- GaN: vdW-DF-C09 volume 11.6 Å³ per atom; vs observed: volume 11.52 Å³/atom (diffraction)
- GeSi7C8 in P3m1, -1.5% uniaxial strain along [0001]: PET-OMat-S (machine-learned potential) ΔE vs. the undeformed cell 3.953 meV per atom, σ_uniaxial (tensile > 0) -7.920 GPa
- Hf2Zr in P-3m1, at 1 GPa: AM05 calculated band gap 0.00 eV
- InGaNAs in P3m1: PET-OMat-S (machine-learned potential) single-crystal elastic constant C44 24.35 GPa
- TiO2 in P6222: B3LYP calculated band gap 5.21 eV; vs observed: TiO2 (anatase, I41/amd): band gap 3.21 eV (indirect)
- cinnabar-type HgO, -1.5% biaxial strain in the (0001) plane: MACE-MPA-0+D3(BJ) (machine-learned potential) ΔE vs. the undeformed cell 1.543 meV per atom, average in-plane stress (tensile positive) -1.004 GPa
- Cd4Ca4As3PCl4 in P-6m2: PET-OMAD-S (machine-learned potential) volume 27.4 Å³ per atom
- Mg4CdO5 in Immm, at 8 GPa: DFT-PBEsol orientationally averaged effective hole mass (harmonic average) 1.716 m₀
- Ag9In2Ga in P2/m: DFT-PBEsol E_form -0.05 eV atom⁻¹
- CaIn2Si2 in P4mm: DFT-PBEsol (remark: doubtful) electronic DOS in a window of about ±0.2 eV centered on the Fermi energy 0.149 states/eV per atom
- Mo4N3 in I4/mmm, at 4 GPa: SevenNet-l3i5 (machine-learned potential) volume 11.0 Å³ per atom
- BaTiO3 in Amm2, +1.2% biaxial strain in the (001) plane: DFT-PBEsol d_max from O to its first coordination shell 2.011 Å, εzz (z normal to the (001) plane) -0.564 %
- half-Heusler TiNiSi, -1.2% biaxial strain in the (110) plane: PET-MAD-S 1.6 (machine-learned potential) volume 13.9 Å³ per atom; vs observed: unstrained TiNiSi (Pnma): volume 13.19 Å³/atom (diffraction)
- Pb2ZrTiO6 in Amm2: MACE-MPA-0 (machine-learned potential) bulk modulus B0 65 GPa; vs observed: PbZr0.5Ti0.5O3 (alloy): bulk modulus 76 GPa (ceramic, sample possibly porous)
- Ge2SSe in Pmn21, +1.6% biaxial strain in the (010) plane: rev-vdW-DF2 calculated minimum direct band gap 1.117 eV; vs observed: unstrained Ge2SSe (alloy, Pnma): smallest direct gap 1.38 eV (polarised absorption and photoreflectance)
- Al3GaN4 in Pm-3m, +2.25% biaxial strain in the (001) plane: MACE-MPA-0+D3(BJ) (machine-learned potential) ΔE vs. the undeformed cell 10.32 meV per atom, average in-plane stress (tensile positive) 8.100 GPa
- C2GeSi in C2/m, at 1.5 GPa: DFT-PBE volume 11.2 Å³ per atom
- TiMoSe4 in P-6m2: PBE+D3(BJ) calculated density 6.271 g/cm³, average distance from each atom to its closest neighbor 2.540 Å, unit cell dimension a 3.356 Å, cell parameter along the c axis 12.48 Å, average Mo-site bond length (6 nearest neighbors) 2.542 Å
- SrAg2As2 in P4/nmm: DFT-PBEsol electronic DOS in a window of about ±0.2 eV centered on the Fermi energy 0.292 states/eV per atom
- PdNi in R-3m: DFT-PBEsol volume 12.7 Å³ per atom
- Li18Si3Ge5 in P3m1: PET-OMat-S (machine-learned potential) volume 15.3 Å³ per atom
- Ga4Te2SeS in Cm: vdW-DF orientationally averaged effective hole mass (harmonic average) 0.274 m₀
- Si7C in Amm2, -3.6% biaxial strain in the (001) plane, other dimensions held: DFT (r2SCAN) average distance from each atom to its closest neighbor 2.096 Å, minimum first-shell distance around Si 1.950 Å, d_max from Si to its first coordination shell 2.332 Å
- Ba3SrZr2Pb2O12 in I4mm: DFT-PBEsol E_form -2.55 eV atom⁻¹
- V2HfTa2C5 in Immm: DFT (r2SCAN) calculated band gap 0.00 eV
- Ba5Ge3H in I4/mcm: PBE+D3(BJ) (remark: without LO-TO splitting) highest Γ-point phonon frequency 748 1/cm
- SnGe6C in Pm: DFT-PBE calculated band gap 0.00 eV
- NbV2MoS6 in R3, +0.5% biaxial strain in the (0001) plane: DFT-PBEsol electronic DOS in a window of about ±0.2 eV centered on the Fermi energy 0.663 states/eV per atom, spin polarisation near the Fermi level 20.18 %, maximum site-projected spin moment 0.524 Bohr magnetons, ΔE vs. the undeformed cell 0.094 meV per atom, average in-plane stress (tensile positive) 0.466 GPa
- LaSn2NbO6 in P4/mmm: SevenNet-0 (machine-learned potential) volume 16.4 Å³ per atom
- HfZr2SiO8 in C222: mBJ (remark: doubtful) electron effective mass 1.11 m₀
- B2NAs in Cmm2, on the lattice of B2NP: PBE+D3(BJ) calculated band gap 0.00 eV
- CaCdCl4, free-standing 2D crystal: DFT-PBE (remark: without LO-TO splitting) highest Γ-point phonon frequency 268 1/cm